| Compound | Space group | Method | Remark | Result | experiment |
|---|---|---|---|---|---|
| Sn | Cmcm, orthorhombic | r²SCAN | - | Voigt–Reuss–Hill shear modulus 20.27 GPa; E_VRH 51.54 GPa; VRH Poisson's ratio 0.271; Vickers hardness (empirical model) 3.061 GPa; aggregate compressional wave velocity VP 3.533 km/s; polycrystalline shear wave velocity 1.980 km/s | Sn (I41/amd): Young's modulus = 55 GPa (298 K), Poisson's ratio = 0.36, Knoop hardness = 7.2 kgf/mm² (polycrystal, 50 g load), longitudinal speed of sound = 3320 m/s, or 3.32 km/s (298 K, rolled), transverse speed of sound = 1.67 km/s (298 K); Sn (tetragonal, I41/amd): shear modulus = 18 GPa (298 K) |
| Cu2 In2 Se5 Zn1 | Cm, monoclinic | GGA-PBEsol | - | Voigt–Reuss–Hill shear modulus 23.61 GPa; E_VRH 62.98 GPa; highest Γ-point phonon frequency of the simulation cell 229.6 cm^-1; VRH Poisson's ratio 0.334; aggregate compressional wave velocity VP 4.067 km/s; polycrystalline shear wave velocity 2.033 km/s | - |
| Ga2 Rh1 Ru1 | P4/mmm, tetragonal | PET-OMAD-S (machine-learned potential) | - | Voigt–Reuss–Hill shear modulus 92.32 GPa; E_VRH 240.2 GPa; C11 326.6 GPa; C12 130.6 GPa; C13 147.6 GPa; C33 304.7 GPa | - |
| Pb5 Se6 Sr1 | C2/m, monoclinic | GGA-PBEsol | - | Voigt–Reuss–Hill shear modulus 28.13 GPa; E_VRH 71.55 GPa; VRH Poisson's ratio 0.272; aggregate compressional wave velocity VP 3.415 km/s; polycrystalline shear wave velocity 1.912 km/s | - |
| ScC3O6H3 | R3m, rhombohedral | GGA-PBEsol | - | Voigt–Reuss–Hill shear modulus 36.32 GPa; E_VRH 96.10 GPa; C11 162.5 GPa; C12 93.43 GPa; C13 49.33 GPa | - |
| ordered Mg0.2Zn0.8Te0.6Se0.4 | P1, triclinic | MACE-MPA-0 (machine-learned potential) | - | Voigt–Reuss–Hill shear modulus 20.23 GPa; E_VRH 52.95 GPa; highest Γ-point phonon frequency of the simulation cell 264.6 cm^-1; excess enthalpy over a mechanical mixture of I-4 MgZn4Se5 and I-4 MgZn4Te5 20.58 meV per atom; VRH Poisson's ratio 0.309; aggregate compressional wave velocity VP 3.862 km/s | - |
| Ba1 Ga1 Zn1 | P4/nmm, tetragonal | MACE-MPA-0 (machine-learned potential) | - | Voigt–Reuss–Hill shear modulus 14.65 GPa; E_VRH 35.24 GPa; C11 55.85 GPa; C12 9.24 GPa; C13 13.16 GPa; C33 18.18 GPa | - |
| Cu1 Hf1 In1 Ni1 | F-43m, cubic | PET-OMat-S (machine-learned potential) | - | Voigt–Reuss–Hill shear modulus 50.74 GPa; E_VRH 135.0 GPa; C11 170.4 GPa; C12 113.6 GPa; C44 74.82 GPa; VRH Poisson's ratio 0.330 | - |
| C1 Ti1 V2 | Cmcm, orthorhombic | PET-OMat-S (machine-learned potential) | - | Voigt–Reuss–Hill shear modulus 102.1 GPa; E_VRH 264.2 GPa; VRH Poisson's ratio 0.294; aggregate compressional wave velocity VP 7.778 km/s; polycrystalline shear wave velocity 4.204 km/s; Debye temperature from elastic constants 616.7 K | - |
| Ag3 Cs3 P2 | R-3m, rhombohedral | PET-OMAD-S (machine-learned potential) | - | Voigt–Reuss–Hill shear modulus 8.99 GPa; E_VRH 23.73 GPa; C11 34.94 GPa; C12 9.90 GPa; C13 16.99 GPa; C33 44.89 GPa | - |
| Ag1 Cd5 Pd2 | Cmmm, orthorhombic | PET-OMat-S (machine-learned potential) | doubtful: it relaxed to a cell whose proportions differ from the given one's by over 8% | Voigt–Reuss–Hill shear modulus 19.08 GPa; E_VRH 53.01 GPa; VRH Poisson's ratio 0.389; aggregate compressional wave velocity VP 3.296 km/s; polycrystalline shear wave velocity 1.403 km/s; Debye temperature from elastic constants 177.2 K | - |
| Al1 N3 Zr4 | Pm-3m, cubic | MACE-MPA-0 (machine-learned potential) | - | Voigt–Reuss–Hill shear modulus 98.16 GPa; E_VRH 247.2 GPa; C11 368.6 GPa; C12 72.34 GPa; C44 74.10 GPa; VRH Poisson's ratio 0.259 | - |
| Sn2AsTe | R-3m | MACE-MPA-0 (machine-learned potential) | - | Voigt–Reuss–Hill shear modulus 23.94 GPa; E_VRH 61.67 GPa; C11 78.65 GPa; C12 27.21 GPa; C13 38.38 GPa; C33 70.95 GPa | - |
| ScAuTe2 | R-3m | GGA-PBEsol | - | Voigt–Reuss–Hill shear modulus 9.55 GPa; E_VRH 26.62 GPa; C11 41.69 GPa; C12 21.58 GPa; C13 43.01 GPa; C33 182.3 GPa | - |
| Ba3 Cu2 O5 S2 Sc2 | I4/mmm, tetragonal | MACE-MPA-0 (machine-learned potential) | - | Voigt–Reuss–Hill shear modulus 41.35 GPa; E_VRH 106.2 GPa; C11 147.3 GPa; C12 84.40 GPa; C13 53.27 GPa; C33 93.67 GPa | - |
| Ag1 I4 Rb2 Tl1 | P2/m, monoclinic | LDA | - | Voigt–Reuss–Hill shear modulus 7.14 GPa; E_VRH 19.19 GPa; VRH Poisson's ratio 0.344; aggregate compressional wave velocity VP 2.350 km/s; polycrystalline shear wave velocity 1.146 km/s | - |
| ordered AlP0.6Sb0.4 | R3m, rhombohedral | GGA-PBEsol | - | Voigt–Reuss–Hill shear modulus 36.72 GPa; E_VRH 93.67 GPa; C11 124.4 GPa; C12 43.36 GPa; C13 37.75 GPa; C33 139.2 GPa | - |
| Au1 Ni1 Pt8 | P4/m, tetragonal | MACE-MPA-0 (machine-learned potential) | - | Voigt–Reuss–Hill shear modulus 55.10 GPa; E_VRH 153.0 GPa; highest Γ-point phonon frequency of the simulation cell 175.7 cm^-1; excess enthalpy over a mechanical mixture of I4/m Pt4Au and I4/m Pt4Ni 1.937 meV per atom; VRH Poisson's ratio 0.389; aggregate compressional wave velocity VP 3.940 km/s | - |
| Fe4 V1 | I4/mmm, tetragonal | PET-OMat-S (machine-learned potential) | - | Voigt–Reuss–Hill shear modulus 78.11 GPa; E_VRH 201.4 GPa; C11 233.5 GPa; C12 124.7 GPa; C13 114.3 GPa; C33 258.4 GPa | - |
| Rb1 Se4 Tl1 Y2 | P-6m2, hexagonal | PET-OMat-S (machine-learned potential) | - | Voigt–Reuss–Hill shear modulus 21.04 GPa; E_VRH 52.94 GPa; C11 66.47 GPa; C12 22.42 GPa; C13 21.26 GPa; C33 64.96 GPa | - |
| KMgSbCl6 | P312 | PET-MAD-S 1.6 (machine-learned potential) | - | Voigt–Reuss–Hill shear modulus 6.57 GPa; E_VRH 17.47 GPa; C11 36.34 GPa; C12 22.62 GPa; C13 11.67 GPa; C33 14.94 GPa | - |
| Be2 Mg1 Se3 | Cc, monoclinic | PET-OMat-S (machine-learned potential) | - | Voigt–Reuss–Hill shear modulus 32.59 GPa; E_VRH 83.05 GPa; VRH Poisson's ratio 0.274; aggregate compressional wave velocity VP 5.233 km/s; polycrystalline shear wave velocity 2.920 km/s; Debye temperature from elastic constants 355.3 K | - |
| ordered BaAs0.25P2.75 | P1, triclinic | GGA-PBEsol | - | Voigt–Reuss–Hill shear modulus 24.41 GPa; E_VRH 61.46 GPa; highest Γ-point phonon frequency of the simulation cell 456.8 cm^-1; excess enthalpy over a mechanical mixture of P21/c BaP3 and P21/c BaAs3 2.006 meV per atom; VRH Poisson's ratio 0.259; aggregate compressional wave velocity VP 4.283 km/s | - |
| Ir1 O4 W1 | I41md, tetragonal | MACE-MPA-0 (machine-learned potential) | - | Voigt–Reuss–Hill shear modulus 74.01 GPa; E_VRH 200.8 GPa; highest Γ-point phonon frequency of the simulation cell 566.6 cm^-1; VRH Poisson's ratio 0.356; aggregate compressional wave velocity VP 5.634 km/s; polycrystalline shear wave velocity 2.661 km/s | - |